{"compound": "CaC2", "space_group": "I4/mmm, tetragonal", "method": "Boltzmann equation in r2SCAN", "average phonon broadening relative to mode frequency at room temperature from the BTE with the r2SCAN functional [%]": 54.88}
{"compound": "rucklidgeite (PbBi2Te4)", "space_group": "R-3m", "method": "rev-vdW-DF2", "calculated energy gap [eV]": 0.42, "measured": "band gap 0.23 eV (an indirect gap, at 17 K, by angle-resolved photoemission, on a single crystal)"}